Simulation summary

PBEsol gives BaSr2Ti3O9 (P-3m1) a CBM effective mass of 0.55 m_0. HSE06 predicts that 1T-PdSe2 (P-3m1) (-1.2% uniaxial strain along [0001]) has an average volume per atom of 20 Å³ per atom. Experiment gives unstrained PdSe2 (Pbca) a volume of 21.20 Å³/atom (diffraction). LDA predicts that Zr8Cu2AsP (P4/m) (at 20 GPa) has a density of states N(E) averaged over approximately E_F ± 0.4 eV of 0.809 states/eV per atom. r2SCAN+rVV10 gives BaFeCoP2 (F222) a density of states N(E) averaged over approximately E_F ± 0.4 eV of 0.482 states/eV per atom. MACE-MPA-0 (machine-learned potential) predicts that FeCoB₂ (Imma, orthorhombic) has an E_form of -0.4 eV atom⁻¹. PET-MAD-S 1.6 (machine-learned potential) gives Ta₂W₃Mo₂ (R3̄m, rhombohedral) a Voigt–Reuss–Hill shear modulus of 96.69 GPa, an aggregate Young's modulus Y (VRH) of 249.7 GPa, an elastic stiffness coefficient c11 of 329.6 GPa, an elastic stiffness coefficient c12 of 134.6 GPa, an elastic stiffness coefficient c13 of 136.1 GPa and an elastic stiffness coefficient c33 of 323.9 GPa. PBEsol predicts that MgCd2Y3Au2Ag (Amm2) (Amm2 order with 67% unlike pairs) has an average volume per atom of 22 Å³ per atom. PET-OMat-S (machine-learned potential) gives CuCoSnSe4 (Imma) a Voigt–Reuss–Hill shear modulus of 31.68 GPa, an aggregate Young's modulus Y (VRH) of 82.39 GPa, an isotropic Poisson ratio (VRH) of 0.300, a longitudinal sound velocity v_l (polycrystalline) of 4.231 km s⁻¹, a transverse sound velocity v_t of the polycrystalline aggregate of 2.261 km s⁻¹ and a Debye temperature derived from elastic moduli of 271.1 K. SevenNet-l3i5 (machine-learned potential) predicts that Zr₂CoAs₂ (P6₃/mmc, hexagonal) (remark: without LO-TO splitting) has a highest phonon wavenumber at q = 0 (without LO–TO splitting) of 305 cm⁻¹. r2SCAN predicts that IrNi3Cu3Al (R3m) has a lattice parameter a of 4.050 Å, a c-axis lattice parameter of 19.77 Å, a density of 10.39 g/cm^3 and an average nearest-neighbour interatomic distance of 2.436 Å. r2SCAN predicts that Ba₃SrO₄ (Amm2, orthorhombic) has a calculated minimum direct energy gap of 2.343 eV. MACE-MPA-0 (machine-learned potential) predicts that MgCdZn₂S₄ (I4̄m2, tetragonal) (remark: without LO-TO splitting) has a highest phonon wavenumber at q = 0 (without LO–TO splitting) of 279 cm⁻¹. HSE06 predicts that NaIn3Sb2Te2 (P-4m2) (on the lattice of AgIn3Sb2Te2) has a calculated minimum direct energy gap of 1.108 eV. rev-vdW-DF2 gives GeOTe (P2₁/m, monoclinic) a mean O-site bond distance (CN = 3) of 2.002 Å. LDA+U gives PbMnWO6 (P312) (spins up-down-up-down) a magnetic moment of 0.0 μB/atom. r2SCAN predicts that CaTiBr6 (R-3) has a calculated minimum direct energy gap of 1.716 eV. r2SCAN predicts that Y₃Sb₂Te (P3̄m1, trigonal) has a density of states N(E) averaged over approximately E_F ± 0.2 eV of 0.294 states/eV per atom, a Voigt–Reuss–Hill shear modulus of 39.03 GPa, an aggregate Young's modulus Y (VRH) of 97.04 GPa, an elastic stiffness coefficient c11 of 112.9 GPa, an elastic stiffness coefficient c12 of 32.57 GPa and an elastic stiffness coefficient c13 of 44.70 GPa. PBEsol gives Bi-IV (Cmce) (+4.5% uniaxial strain along [001], other dimensions held) a calculated band gap E_g of 0.0 eV. Experiment gives Bi (phase not stated) a band gap of 0.8 eV (monolayer, planar honeycomb bonded to SiC(0001), topologically nontrivial gap). r2SCAN gives Cd3Sn3Se4Te2 (C2/m) a density of 6.532 g/cm^3, an average nearest-neighbour interatomic distance of 2.922 Å, a lattice parameter a of 13.23 Å, a cell parameter along the b axis of 6.030 Å, a c-axis lattice parameter of 8.440 Å and a conventional unit cell angle β of 107.3 deg. HSE06 predicts that Mg₃NbAu₄ (P4/mmm, tetragonal) has an E_form of -0.4 eV atom⁻¹. r2SCAN predicts that CoPt2Ge4 (C2/m) has a density of states N(E) averaged over approximately E_F ± 0.2 eV of 0.317 states/eV per atom. PET-OMat-S (machine-learned potential) gives MnFe₃PtNi₃ (P4̄m2, tetragonal) an elastic stiffness coefficient c44 of 172.1 GPa, an isotropic Poisson ratio (VRH) of 0.275, a longitudinal sound velocity v_l (polycrystalline) of 5.935 km s⁻¹, a transverse sound velocity v_t of the polycrystalline aggregate of 3.305 km s⁻¹ and a Debye temperature derived from elastic moduli of 490.1 K. PBEsol+SOC predicts that stannite Cu2HgGeS4 (I-42m) (+1% uniaxial strain along [100]) has an average volume per atom of 19 Å³ per atom. In experiments on unstrained Cu2HgGeS4 (I-42m), the volume is 19.84 Å³/atom (diffraction). HSE06 predicts that CsPdO6Br (P312) (+1.5% biaxial strain in the (11-20) plane) has a lattice parameter a of 5.028 Å, a c-axis lattice parameter of 6.939 Å, a density of 4.592 g/cm^3, an average nearest-neighbour interatomic distance of 1.952 Å, a d_min(Pd–first shell) of 1.977 Å and a distance from Pd to its farthest first-shell neighbor of 1.990 Å. SevenNet-0+D3(BJ) (machine-learned potential) predicts that Sr3TaN3 (Cmcm) (remark: without LO-TO splitting) has a highest phonon wavenumber at q = 0 (without LO–TO splitting) of 759 cm⁻¹. r2SCAN predicts that Zr₃Pt₂NiGe₃ (P3m1, trigonal) (under biaxial strain of +1% in the (112̄0) plane) has an average volume per atom of 19 Å³ per atom. r2SCAN gives Cu₂PbSeS₂ (Cc, monoclinic) an average volume per atom of 22 Å³ per atom. r2SCAN gives CoAg₂AuIn₂ (P4̄m2, tetragonal) a density of 10.50 g/cm^3, an average nearest-neighbour interatomic distance of 2.779 Å, a lattice parameter a of 4.065 Å, a c-axis lattice parameter of 6.715 Å and a mean Ag-site bond distance (CN = 9) of 2.868 Å. EAM (force field) predicts that TiWNiAl₅ (P2, monoclinic) (under uniaxial strain of +1.5% in the [010] direction) (remark: doubtful: it relaxed to a cell whose proportions differ from the given one's by over 8%) has an average volume per atom of 16 Å³ per atom. MACE-MPA-0 (machine-learned potential) gives MgTi₂Ga (I4̄m2, tetragonal) a Voigt–Reuss–Hill shear modulus of 35.16 GPa, an aggregate Young's modulus Y (VRH) of 93.79 GPa, an elastic stiffness coefficient c11 of 116.7 GPa, an elastic stiffness coefficient c12 of 107.0 GPa, an elastic stiffness coefficient c13 of 60.26 GPa and an elastic stiffness coefficient c33 of 157.8 GPa. SCAN predicts that Sn₃Ge₁₂Si (R3m, rhombohedral) has a calculated band gap E_g of 0.0 eV. rev-vdW-DF2 gives V₂Sn₃S₃Se₇ (P3m1, trigonal) an E_form of -0.5 eV atom⁻¹.